Simulation summary

When tetragonal Ga₆HfY in P4/mmm, No. 123 is calculated with LDA (remark: doubtful), the N(E) within ~0.2 eV of EF is 0.257 states/eV per atom. When rhombohedral BiBaO₃ ([11̄00], [0001] shear strain component = +1.12%) is calculated with PET-OMAD-S (machine-learned potential) (remark: doubtful: the cells may differ in a second way, such as a distortion that only some of them made, so their differences needn't come from the stated change), the E(ε) − E(0) is -0.478 meV atom⁻¹ and the shearing stress is 0.274 GPa. We ran SCAN on trigonal OsV₂ in P3̄m1, No. 164 (in the Nb₂Os lattice) and found that its N(E) within ~0.2 eV of EF is 0.619 states/eV per atom. When trigonal K₃HCl₂ in P3̄m1, No. 164 (ε_[112̄0] = +0.75%, uniaxial) is calculated with PBEsol, the lowest zone-centre optic mode frequency (negative when imaginary) is 65.82 1/cm, the average electronic part of the relative permittivity is 2.509 and the direction-averaged n(0) is 1.584. When wurtzite BeO in P6₃mc, No. 186 ([11̄00], [112̄0] shear strain component = +6.75%) is calculated with r2SCAN, the lowest zone-centre optic mode frequency (negative when imaginary) is 331.0 1/cm, the average electronic part of the relative permittivity is 2.955 and the direction-averaged n(0) is 1.719. As measured, unstrained BeO (P63mc) has an electronic permittivity of 3 (optical dielectric constant). As measured, unstrained BeO (hexagonal, P63mc) has a refractive index of 1.72 (at 589 nm). When trigonal TiLiTe₂ in P3̄m1, No. 164 is calculated with HSE06, the average volume per atom is 24.2 Å³/atom. When tetragonal ordered Ga₀.₈Al₀.₂As in I4̄, No. 82 is calculated with PBEsol, the lowest zone-centre optic mode frequency (negative when imaginary) is 87.09 1/cm. We ran SOGGA on BaFe2C2 in I4/mmm (-3% biaxial strain in the (001) plane) and found that its N(E) within ~0.2 eV of EF is 0.887 states/eV per atom, its E(ε) − E(0) is 26.10 meV atom⁻¹ and its mean in-plane normal stress in the tension-positive convention is -9.815 GPa. We ran PBEsol on TiO₂-II ((001) plane strained biaxially by -1%) and found that its average volume per atom is 10.0 Å³/atom. In experiments on unstrained TiO2 (P42/mnm), the volume is 10.41 Å³/atom (diffraction). When trigonal Y₂CF₂ in P3̄m1, No. 164 is calculated with PBEsol (remark: without LO-TO splitting), the highest optical phonon frequency at Γ is 546 1/cm. We ran HSE06 on MgIr4Zn2Ga in P4/mmm and found that its average volume per atom is 13.8 Å³/atom. We ran PBEsol on cubic CuMoNbZr in F4̄3m, No. 216 and found that its incompressibility is 174 GPa. We ran HSE06 on orthorhombic InScYN₃ in Imm2, No. 44 ((001) plane strained biaxially by -1.5%) and found that its theoretical minimum vertical band gap is 2.588 eV. We ran HISS+SOC on tetragonal ordered Cd₀.₂Hg₀.₈Se in I4̄, No. 82 and found that its electron effective mass is 0.03 m₀. We ran PBEsol on trigonal PdCo₅ in P3̄m1, No. 164 and found that its average volume per atom is 11.3 Å³/atom. When Cd4ZnS4Se in R3m is calculated with PBEsol, the formation energy per atom is -0.65 eV/atom. When cubic Pb₄Mn in Im3̄m, No. 229 is calculated with MACE-MPA-0 (machine-learned potential), the lowest zone-centre optic mode frequency (negative when imaginary) is -30.61 1/cm. We ran HSE06+BSE on monoclinic Sn₃HfO₈ in Pm, No. 6 (in the HfTi₃O₈ lattice) and found that its EB of the lowest-lying direct exciton is 1.047 eV, its lowest bright exciton energy is 3.109 eV and its 589 nm refractive index with excitonic contributions included is 1.924. When trigonal TiBaAs₂O₈ in P3̄, No. 147 is calculated with MS0 (remark: doubtful), the harmonic mean of the directional hole effective masses is 1.985 m₀. When monoclinic Cs₂H₂SSe in Pm, No. 6 is calculated with DD-r2SCANH, the theoretical energy gap is 5.54 eV. When BaZnIn3 in I-4m2 is calculated with HSE06, the lowest zone-centre optic mode frequency (negative when imaginary) is 33.03 1/cm. We ran EAM (force field) on Mo2Ag2Cu in I4mm (+2.4% uniaxial strain along [001], other dimensions held) (remark: doubtful: it relaxed to a cell whose proportions differ from the given one's by over 8%; without LO-TO splitting) and found that its highest optical phonon frequency at Γ is 194 1/cm. We ran r2SCAN on hcp Ti ([0001], [112̄0] shear strain component = +5.4%) and found that its average nearest-neighbor distance ⟨dNN⟩ is 2.808 Å, its minimum first-shell coordination distance d_min of Ti is 2.808 Å and its maximum first-shell Ti–neighbour separation r_max is 2.937 Å. When monoclinic Ga₃AlGeSb₂Te in Cm, No. 8 is calculated with PBEsol, the average volume per atom is 27.6 Å³/atom. We ran HSE06+D3 on rhombohedral F in R3̄m, No. 166 and found that its theoretical energy gap is 6.09 eV. We ran BEEF-vdW on TiSeTe in P-3m1 and found that its theoretical energy gap is 0.00 eV. We ran rev-vdW-DF2 on tetragonal Zn₂RuY in I4/mmm, No. 139 and found that its N(E) within ~0.2 eV of EF is 0.366 states/eV per atom and its average Fermi velocity is 6.140 10⁵ m/s. When tetragonal GaAl₂Zr in P4/mmm, No. 123 is calculated with r2SCAN, the N(E) within ~0.2 eV of EF is 0.429 states/eV per atom, the average Fermi velocity is 7.571 10⁵ m/s, the Drude plasma energy ħω_p averaged over directions is 6.926 eV, the ab-plane unscreened plasma frequency is 6.851 eV, the Drude plasma frequency for light polarized along c is 7.074 eV and the direction-averaged resistivity scaling figure of merit (ρ0λ) is 9.472 10⁻¹⁶ Ω m². We ran LDA on trigonal PbScIO₆ in P312, No. 149 (remark: doubtful: it includes the strain energy of another functional's geometry) and found that its formation energy per atom is -1.70 eV/atom. We ran r2SCAN on orthorhombic ZnNiY₂Si₂ in Pmm2, No. 25 (under 10 GPa pressure) (remark: doubtful: the cell's symmetry or starting geometry may have kept it from a lower structure; without LO-TO splitting) and found that its highest optical phonon frequency at Γ is 396 1/cm. When orthorhombic Nb₆TiZr₂ in Fmmm, No. 69 (under 6 GPa pressure) is calculated with r2SCAN, the lowest zone-centre optic mode frequency (negative when imaginary) is 95.84 1/cm. When NiCuSn4 in P4/mmm is calculated with AM05 (remark: without LO-TO splitting), the highest optical phonon frequency at Γ is 183 1/cm.